With PET-OMAD-S (machine-learned potential), we obtain for In₅Ag₈Ni (Amm2, no. 38) (ε_biax = -1% in the (001) plane) a volume per atom of 18 Å³ per atom.
Calculations on tetragonal SnSrO₃ (-3.6% strain applied along the [110] axis) with rigid-ion Morse (force field) yield a volume per atom of 13 Å³ per atom. Experiment gives unstrained SnSrO3 (Pnma) a volume of 13.07 Å³/atom (diffraction).
With PBEsol, we obtain for ordered Ba₁.₅Sr₁.₂₅Ca₀.₂₅Mg (C2/m, no. 12) (ε_biax = -1% in the (010) plane) a volume per atom of 45 Å³ per atom.
Calculations on InH3 (R-3c) (at 10 GPa) with PET-OMAD-S (machine-learned potential) yield a volume per atom of 9 Å³ per atom.
Calculations on AlNiPtMn (F4̄3m, no. 216) (P = 4 GPa) with PBEsol yield a volume per atom of 13 Å³ per atom.
With PET-OMat-S (machine-learned potential), we obtain for Cu₃Ag₄Co (Pm, no. 6) a volume per atom of 15 Å³ per atom.
Calculations on Ba2SrNb3O9 (Cmmm) with PBEsol yield a volume per atom of 13 Å³ per atom.
Calculations on Al₂GeS (I4̄2d, no. 122) with MACE-MPA-0 (machine-learned potential) yield a volume per atom of 22 Å³ per atom.
With PET-OMat-S (machine-learned potential), we obtain for LaNiSn2 (Cmcm) a volume per atom of 24 Å³ per atom.
With r2SCAN, we obtain for YPb₃Te₄ (Cmmm, no. 65) a volume per atom of 34 Å³ per atom.
With AM05, we obtain for SnPb₂SSe₂ (P3̄m1, no. 164) a volume per atom of 28 Å³ per atom.
With rev-vdW-DF2, we obtain for Pt₂Zr₃Se₁₀ (C2/m, no. 12) a volume per atom of 24 Å³ per atom.